Simulation summary

HSE run on Mg₃Al₃Si₂TaO₁₄ (space group P321, #150) finished: computed direct gap Eg,dir = 6.270 eV
GGA-PBEsol run on NaLaTi₂O₆ (space group P4/mmm, #123), keeping the NaLaZr₂O₆ lattice finished: computed direct gap Eg,dir = 1.870 eV
DD-r2SCANH run on tetragonal SrZrO3 (space group I4/mcm), at 6 GPa finished: computed direct gap Eg,dir = 6.254 eV
HSE06+D3 run on C18Cl12 (space group C2/c) finished: computed direct gap Eg,dir = 2.852 eV
PBE0 run on C₈H₆Te₂ (space group P2₁/c, #14) finished: computed direct gap Eg,dir = 3.375 eV
HSE run on Cu₃Cd₂AsO₆ (space group C2/m, #12) finished: computed direct gap Eg,dir = 1.641 eV
HSE run on SrCaTiO₄ (space group Cmcm, #63), keeping the SrCaGeO₄ lattice finished: computed direct gap Eg,dir = 3.567 eV
SCAN0 run on C10H18Br2N4S2Sn (space group P-1), at 3 GPa finished: computed direct gap Eg,dir = 5.499 eV
DFT-LDA run on C3H9ClSn (space group P21/m) finished: computed direct gap Eg,dir = 4.691 eV
DD-RSH-CAM run on anatase TiO₂ finished: computed direct gap Eg,dir = 4.950 eV; vs experiment: smallest direct gap 3.98 eV (anatase, experiment quoted from earlier work)
HSE run on Cd4HgS3Te2 (space group Cm) finished: computed direct gap Eg,dir = 1.008 eV
rev-vdW-DF2 run on HfRe₂S₃Se₂Te (space group Cm, #8), -0.8% (001) biaxial strain finished: computed direct gap Eg,dir = 0.853 eV